{"formula": "Cs2Ba3(P2O7)2", "sg": "#19", "xc": "vdW-DF2", "lattice parameter a [Å]": 9.187, "b-axis lattice constant [Å]": 9.817, "lattice constant c [Å]": 19.115, "observed": "a = 9.017, b = 9.606, c = 18.689 Å (296 K, diffraction, on the paper's own axes)"}
{"formula": "delafossite CuFeO2", "xc": "revPBE+D3", "lattice parameter a [Å]": 3.020, "lattice constant c [Å]": 17.250, "observed": "a = 3.034, c = 17.169 Å (powder, X-ray diffraction)"}
{"formula": "alpha-LiBO2", "xc": "DFT (LDA)", "lattice parameter a [Å]": 5.832, "b-axis lattice constant [Å]": 4.324, "lattice constant c [Å]": 6.135, "lattice parameter β [°]": 117.64, "observed": "a = 5.853, b = 4.346 Å (monoclinic, infinite BO2 chains, single crystal, P2_1/c setting, single-crystal XRD, on the paper's own axes)"}
{"formula": "khatyrkite (CuAl2)", "xc": "SCAN", "lattice parameter a [Å]": 5.966, "lattice constant c [Å]": 4.802, "observed": "a = 6.063, c = 4.872 Å (CuAl2 type (tI12))"}